r2SCAN gives Heusler ScAu₂Al (remark: without LO-TO splitting) a maximum zone-center phonon frequency (no LO-TO splitting) of 236 cm-1.

r2SCAN predicts that Sn₃(AsO₄)F₃ (space group R3, #146) (remark: has imaginary modes; without LO-TO splitting) has a maximum zone-center phonon frequency (no LO-TO splitting) of 848 cm-1.

r2SCAN predicts that Al2IrO6 (space group P42/mnm) (remark: without LO-TO splitting) has a maximum zone-center phonon frequency (no LO-TO splitting) of 821 cm-1.

r²SCAN+rVV10 predicts that the barium lead sulfide BaPb₅S₆ (space group C2/m, #12) (remark: without LO-TO splitting) has a maximum zone-center phonon frequency (no LO-TO splitting) of 244 cm-1.

r2SCAN predicts that Ag₂MgP₂S₆ (space group C2/c, #15) (remark: without LO-TO splitting) has a maximum zone-center phonon frequency (no LO-TO splitting) of 556 cm-1.

r2SCAN predicts that BiAlO4 (space group Cmmm) (remark: without LO-TO splitting) has a maximum zone-center phonon frequency (no LO-TO splitting) of 722 cm-1.

r2SCAN gives dhcp lanthanum (remark: has imaginary modes; without LO-TO splitting) a maximum zone-center phonon frequency (no LO-TO splitting) of 69 cm-1.

r2SCAN predicts that SrO₂ (strontium peroxide) (space group Immm, #71) (remark: has imaginary modes; without LO-TO splitting) has a maximum zone-center phonon frequency (no LO-TO splitting) of 881 cm-1. When SrO2 (I4/mmm) is measured, the highest zone-centre phonon is 865 cm⁻¹ (powder, Raman).